Within PBEsol, Cd2SnO4 in Pbam (+3.6% shear strain between [001] and [010]) is found to have a calculated band gap of 0.5 eV. orthorhombic tridymite (SiO₂) in C222₁, no. 20 (-2% equibiaxial strain in (100)) was studied in HISS, where its calculated band gap equals 8.5 eV. In the lab, unstrained SiO2 (amorphous, fused silica) shows a band gap of 8.9 eV. monoclinic Sn₇Ge₆Pb₂Si in Pm, no. 6 was studied in HISS, where its calculated band gap equals 0.0 eV. Within HSE06, hexagonal BiOF in P6₃mc, no. 186 is found to have a calculated band gap of 4.0 eV. As measured, BiOF (P4/nmm) has a band gap of 3.6 eV (approximate value). BaLaO in P4/nmm was studied in HSE06, where its calculated band gap equals 0.0 eV. Within HSEsol+SOC, orthorhombic Y₂AuCu in Amm2, no. 38 is found to have a calculated band gap of 0.0 eV. zinc-blende BeS in F-43m (+1% biaxial strain in the (111) plane) was studied in WC, where its calculated band gap equals 2.9 eV. Experimentally, unstrained BeS (F-43m) has a band gap of 5.5 eV. tetragonal AgBPbO₄ in I4̄, no. 82 was studied in PBEsol, where its calculated band gap equals 0.0 eV. C49 TiSi₂ was studied in HSE12s+SOC, where its calculated band gap equals 0.0 eV. When it is measured, the band gap is 0 eV (C49, metallic, no gap). Within r2SCAN, orthorhombic YZn₂Si in Amm2, no. 38 (in the YZn₂Ga lattice) is found to have a calculated band gap of 0.0 eV. tetragonal ZrNi₂Si₂ in I4/mmm, no. 139 was studied in HISS, where its calculated band gap equals 0.0 eV. Within HISS, tetragonal VCoGa₂ in P4/mmm, no. 123 is found to have a calculated band gap of 0.0 eV. Within HSE03+SOC, W2NbSb in P42/mmc is found to have a calculated band gap of 0.0 eV. Within HSE06, InAlAsSb in Pmm2 (-3.6% biaxial strain in the (100) plane) is found to have a calculated band gap of 1.0 eV. monoclinic ZnMoO₄ in P2₁/c, no. 14 (-0.5% equibiaxial strain in (001)) was studied in r2SCAN+D3(BJ), where its calculated band gap equals 4.6 eV. In experiments on ZnMoO4 (P2/c), the optical gap is 3.17 eV (at an unstated temperature, by optical absorption, on a powder of microcrystals). Within LDA, monoclinic PbCd₃S₄ in Cm, no. 8 (+3% biaxial strain in (100), no Poisson relaxation) is found to have a calculated band gap of 0.8 eV. Within HSE06, rhombohedral Pb₂SbBr in R3̄m, no. 166 (remark: doubtful: the gap is so narrow that the bands may be crossed or inverted) is found to have a calculated band gap of 0.1 eV. Within LAK, trigonal In₃Al₃P₅As in P3m1, no. 156 is found to have a calculated band gap of 1.5 eV. Within vdW-DF, rhombohedral Sc₂CS in R3m, no. 160 (+2% equibiaxial strain in (0001)) is found to have a calculated band gap of 0.3 eV. orthorhombic In₂TeMoO₈ in Cmmm, no. 65 was studied in HSE06 (remark: doubtful), where its calculated band gap equals 1.4 eV. monoclinic SnWMoTe₆ in Cm, no. 8 was studied in HSE06, where its calculated band gap equals 0.0 eV. monoclinic La₄AsPBr₄ in C2/m, no. 12 was studied in HSE06+D3(BJ), where its calculated band gap equals 0.0 eV. tetragonal LaPdPb₂Si in I4mm, no. 107 was studied in PBEsol+DMFT, where its calculated band gap equals 0.0 eV. rhombohedral Ga₄AlP₃As₂ in R3m, no. 160 (in the In₄AlP₃As₂ lattice) was studied in SCAN, where its calculated band gap equals 0.1 eV.